r²SCAN predicts that Bi1 La1 Ti1 (P4/nmm) has a highest magnetic moment on any atom of 1.07 Bohr magnetons, a μ_0M_s of 0.25 T, an unsigned degree of spin polarisation at EF of 57 % and an energy advantage of parallel spin alignment over the best alternative arrangement of 33 meV per magnetic atom.

r2SCAN+U gives Co1 Ni1 O4 Y1 (P21/m) an E_form of -2.2 eV/atom.

r²SCAN gives Mn2 O5 Tb2 (Cm) (remark: 4f moments left out) a total magnetic moment per atom of 0.0 μB per atom.

the RPA on formation and cohesion (on r2SCAN's orbitals) predicts that Cu2IBr (I-42d) has a RPA-calculated E_form of -0.39 eV/atom and a cohesive energy E_coh from ACFDT-RPA of 2.61 eV/atom.

r2SCAN+U gives Ba2 Bi1 Co1 O5 (Pbcm) a highest magnetic moment on any atom of 2.74 Bohr magnetons, a μ_0M_s of 0.00 T and an energy advantage of parallel spin alignment over the best alternative arrangement of -11 meV per magnetic atom.

r2SCAN+rVV10 gives Bi2 Cr1 S6 Sb1 (Pmn21) a total magnetic moment per atom of 0.3 μB per atom.

r2SCAN+U gives the (211) surface of BiCu3Fe4O12 (Im-3) (remark: may be polar) a surface formation energy of 1.3 J m⁻².

r²SCAN predicts that Ge2 Nb1 (I4/mmm) (NSP calculation) has a calculated energy band gap of 0.0 eV. Experiment gives Ge2 Nb1 (CrSi2 type, P6222) a band gap of 0 eV (metallic, no gap).

r2SCAN+rVV10 gives MgAg4 (I4/m) a calculated density of 8.85 g cm⁻³, a cohesive energy (E_coh) of 2.99 eV/atom and a N(EF) of 0.268 per eV per atom.

r2SCAN+rVV10 predicts that Al1 Ir1 K1 Mg1 O6 (P312) has a modulus of rigidity of 32 GPa and an E of 82 GPa.

r²SCAN gives Al1 Hf2 O3 (P63/mmc) a calculated density of 9.36 g cm⁻³, an energy relative to competing phases of 278 meV per atom, a cohesive energy (E_coh) of 6.84 eV/atom and a N(EF) of 0.44 per eV per atom.

r²SCAN predicts that Ca1 Co1 Mg1 S4 Sn1 (Pm) has a calculated density of 3.45 g cm⁻³, an energy relative to competing phases of 46 meV per atom and a cohesive energy (E_coh) of 4.19 eV/atom.

HSE06 predicts that Ag4 Cd1 Fe2 Hf1 O8 (C2/m) has a calculated energy band gap of 2.5 eV.

r²SCAN predicts that Hf1 Ir1 O6 Rb2 (Fm-3m) has a bulk modulus of 175 GPa.

r²SCAN predicts that Bi2 O3 (Fdd2) has a volume of 18 Å3/atom. Measurements on Bi2 O3 (P-421c) find a volume of 16.88 Å³/atom (diffraction).

r2SCAN+rVV10 gives Al1 In1 Nb1 Se5 (C2/m) a calculated density of 5.38 g cm⁻³, an energy relative to competing phases of 90 meV per atom, a cohesive energy (E_coh) of 4.15 eV/atom and a N(EF) of 0.20 per eV per atom.